DFT results

1. TcOs (P-6m2), no spin: DFT (r2SCAN) volume 14.1 Å³ per atom
2. LiZr31Ga16 (Fmm2): DFT (r2SCAN) volume 20.3 Å³ per atom
3. CrTi3Te8 (R-3m): r2SCAN+rVV10 volume 27.9 Å³ per atom
4. Ba2SiSe4 (P21/m): r2SCAN+rVV10 volume 30.1 Å³ per atom
5. Zn2Al2S5 (P21): DFT (r2SCAN) volume 20.8 Å³ per atom
6. Mn5Pd15B (P4/mmm): DFT (r2SCAN) volume 14.7 Å³ per atom
7. Ba2OI2 (Ibam): hybrid DFT (HSE06) volume 36.7 Å³ per atom
8. CrB-type ThCo: DFT (r2SCAN) volume 20.4 Å³ per atom [measured: volume = 21.16 Å³/atom (diffraction)]
9. La7Ta3W4O30 (P-1): r2SCAN+rVV10 volume 13.0 Å³ per atom
10. LiCaGaF6 (P-31c): r2SCAN+rVV10 volume 11.9 Å³ per atom
11. Mo3MnB4 (Pmm2): DFT (r2SCAN) volume 9.9 Å³ per atom
12. K3Ir2Zn7 (I4/mmm): r2SCAN+rVV10 volume 25.7 Å³ per atom
13. CrMoO4 (Cmmm): DFT (r2SCAN) volume 10.4 Å³ per atom
14. HgCd16Zn7Se16S8 (Pm): HSEsol volume 25.0 Å³ per atom
15. Li2Tl2SnTe4 (Ibam): r2SCAN+rVV10 volume 32.0 Å³ per atom
16. TbBiV2O8 (I-4m2): hybrid DFT (HSE06) volume 13.8 Å³ per atom
17. Y7Pd8AuBi8 (F-43m): DFT (r2SCAN) volume 24.8 Å³ per atom
18. Ga28Al3AsO48 (P1): r2SCANh volume 10.4 Å³ per atom
19. Tl2VO3 (Cmc21): r2SCAN+U volume 19.2 Å³ per atom
20. Pt12Si5 (P4/n): DFT (r2SCAN) volume 14.8 Å³ per atom
21. ThSbSe (P4/nmm): r2SCAN+rVV10 volume 26.6 Å³ per atom
22. CuScTeS (P3m1): r2SCAN+rVV10 volume 22.1 Å³ per atom
23. TiNb2O6 (P321): DFT (r2SCAN) volume 11.2 Å³ per atom
24. potassium trimolybdate (C2/c): hybrid DFT (HSE06) volume 17.1 Å³ per atom [measured: volume = 16.02 Å³/atom (diffraction)]
25. Ca24ZrTi3O32 (Pm-3m): r2SCANh volume 14.0 Å³ per atom
26. Cd7Zn8SnSe8S8 (P1): DFT (r2SCAN) volume 24.2 Å³ per atom
27. La2Cu2Ge3 (Cmcm): DFT (r2SCAN) volume 20.5 Å³ per atom
28. gamma-copper(I) iodide (F-43m): r2SCAN+rVV10 volume 26.7 Å³ per atom [measured: volume = 29.08 Å³/atom (diffraction)]
29. AgInW2O8 (P2/c): DFT (r2SCAN) volume 12.6 Å³ per atom [measured: volume = 12.95 Å³/atom (diffraction)]
30. Ag2CdSiTe2S2 (C2): DFT (r2SCAN) volume 26.4 Å³ per atom
31. Ag4In4WO4(SeO4)7 (Cm): DFT (r2SCAN) volume 14.8 Å³ per atom
32. SrGe4O9 (P321): HSEsol volume 12.4 Å³ per atom [measured: volume = 12.60 Å³/atom (293 K, diffraction)]